We ran DFT-PBEsol on AlB2-type CrB2 in P6/mmm and found that its max. atomic moment is 1.02 μB, its μ_0M_s is 0.00 T, its magnitude of the spin polarization at the Fermi level is 0.00 % and its energy advantage of parallel spin alignment over the best alternative arrangement is -31 meV per magnetic atom. Experiment gives CrB2 (P6/mmm) an ordered moment of 0.5 μB (hexagonal C32 (AlB2-type), single crystal, for Cr, neutron scattering).
When monoclinic sodium iron aluminum oxide Na2FeAlO4 in Pc, monoclinic is calculated with r²SCAN+U, the max. atomic moment is 3.80 μB, the μ_0M_s is 0.00 T and the energy advantage of parallel spin alignment over the best alternative arrangement is -1 meV per magnetic atom.
We ran DFT-r2SCAN on Fe2GeAs in P21/c and found that its max. atomic moment is 2.14 μB, its μ_0M_s is 0.00 T, its magnitude of the spin polarization at the Fermi level is 0.00 % and its energy advantage of parallel spin alignment over the best alternative arrangement is -58 meV per magnetic atom.
We ran r²SCAN+U on monoclinic aluminum vanadium oxide Al3VO6 in P2/c, monoclinic and found that its max. atomic moment is 1.49 μB, its μ_0M_s is 0.00 T and its energy advantage of parallel spin alignment over the best alternative arrangement is -4 meV per magnetic atom.